According to BEEF-vdW against the same mixture, CrOBr (Pmmn) (compare: mixture) has an E(compound) − E(competing-phase mixture) in BEEF-vdW of 53 meV atom⁻¹. At the HSE06 hybrid DFT level, Eu2PaO4Cl (P4/mmm) shows a largest atom-resolved magnetic moment of 6.69 Bohr magnetons, a saturation magnetisation μ_0M_s of 1.19 T and a min(E_non-FM) − EFM of 0.0 meV per magnetic atom. According to r2SCAN meta-GGA, CaScSi (I4/mmm) has a ρ of 2.57 g/cm³, an E_coh of 4.18 eV per atom and a Fermi-level density of states of 0.433 per eV per atom. According to HSE06 hybrid DFT, BaHo2NiO5 (P4/mbm) (remark: 4f levels left out) has a calculated smallest direct band-gap energy Eg,dir of 4.48 eV. At the r2SCAN meta-GGA level, LaOs2B2 (Fddd) shows a formation energy from the elements of -0.5 eV per atom. According to r2SCAN meta-GGA, InSbO4 (I4_1md) has a calculated VBM–CBM gap of 1.1 eV. At the VASP (LDA) level, Hg knocked out of GaP at −2% strain shows a knock-on threshold electron energy of 647 keV, a Frenkel pair energy of 5.01 eV, a recombination barrier of 0.204 eV and a ΔV_rel of the defect pair of -7.14 Å^3. At the r2SCAN+rVV10 level, CaCd4Cl10 (R-3m) shows a ρ of 3.71 g/cm³, an energy above the convex hull of competing phases of 12 meV atom⁻¹ and an E_coh of 3.07 eV per atom. According to r2SCAN+rVV10, ZrSiSe (P4/nmm) has a ρ of 5.91 g/cm³, an energy above the convex hull of competing phases of -110 meV atom⁻¹, an E_coh of 5.74 eV per atom and a Fermi-level density of states of 0.09 per eV per atom. Experiment gives it a density of 5.98 g/cm³ (tetragonal, X-ray density). At the r2SCAN+rVV10 level, delta-NbH2 shows a volume of 8 A^3/atom. Experimentally, it has a volume of 7.92 Å³/atom (diffraction). According to r2SCAN meta-GGA, NiBe (Pm-3m) has a volume of 9 A^3/atom. According to r2SCAN+D4, Ag2ZnBr4 (Fddd) has a formation energy from the elements of -0.7 eV per atom. At the DFT code (r2SCAN, Freysoldt) level, three-coordinated O vacancy next to the La dopant in the polar phase of HfO2 (Δμ(O) = −2 eV) shows a relaxation energy for the first trapped electron of 0.984 eV, an optical depth of the first trapped electron of 2.77 eV and a binding energy Eb of 1.89 eV. At the r2SCAN meta-GGA level, Ni2Cu5Zn4 (Immm) shows a calculated VBM–CBM gap of 0.0 eV. According to r2SCAN meta-GGA, the (10-10) surface of Mg2ThN2 (P-3m1) has a work function Φ of 3.7 eV. According to RPBE, the (111) surface of ThNiC2 (Amm2) has a DFT-RPBE adsorption energy Ead of molecularly adsorbed N2 of -0.50 eV. At the DD-r2SCANH with spin-orbit coupling level, TaSe2I2 (P-1) shows a DD-r2SCANH minimum direct gap minus fundamental gap of 0.10 eV. At the a fit to the RPA's screening (on r2SCAN's bands) level, LiSnBr3 (R3c) shows a range-separation parameter μ of 1.15 Å⁻¹. At the r2SCAN meta-GGA level, HfNF (Fdd2) shows a formation energy from the elements of -2.8 eV per atom. According to VASP (PBEsol with hybrid band edges), AlSb (dopant: Ge, doping density: 10^19.3/cm³, growth: 900 °C at anion share 1) has a log10 of the p-type carrier density in 1/cm³ of 18.47, a log₁₀(solubility/cm⁻³) of 20.16 and a μ − μ_sat of -0.203 eV. At the r2SCAN+rVV10 level, BPS4 (I222) shows a shear modulus G of 10 GPa and an E-modulus of 25 GPa. According to r2SCAN+rVV10, geikielite (MgTiO3) (R-3) has an electron effective mass of 5.20 m₀. At the r2SCAN meta-GGA level, Tl3AsS4 (R3m) shows a net spin moment of 0.0 Bohr magnetons per atom. At the rev-vdW-DF2 level, Ta4SeS (P4mm) shows a formation energy from the elements of -0.5 eV per atom. According to r2SCAN meta-GGA, the (1 0 0) surface of PdAsSe (P2_13) has a work function Φ of 5.0 eV. According to r2SCAN meta-GGA, DyNi2B2 (C2/c) has a formation energy from the elements of -0.6 eV per atom. At the r2SCAN meta-GGA level, Ac2RhSiAs (P4/nmm) shows a formation energy from the elements of -1.2 eV per atom. According to BEEF-vdW, Eu2TeF2 (I4/mmm) has a largest atom-resolved magnetic moment of 6.77 Bohr magnetons, a saturation magnetisation μ_0M_s of 1.39 T and a min(E_non-FM) − EFM of 4 meV per magnetic atom. At the r2SCAN+rVV10 level, Ta3BBi (Cmcm) (NSP calculation) shows a ρ of 14.29 g/cm³, an E_coh of 7.08 eV per atom and a Fermi-level density of states of 0.462 per eV per atom. According to GGA-PBE, the (100) surface of B2 ZrRu (Pm-3m) has a work function Φ of 3.5 eV. According to r2SCAN meta-GGA, the Pt_Ta defect in Pb3Ta4O13 (R3m) has a FWHM of the defect emission band at 300 K of 0.70 eV and a Huang–Rhys parameter S of the defect center of 16.1. According to r2SCAN meta-GGA, BiAsO4 (I41/a) has a self-trapping energy EST of a hole of 0.18 eV and a depth of the hole polaron level of 1.52 eV.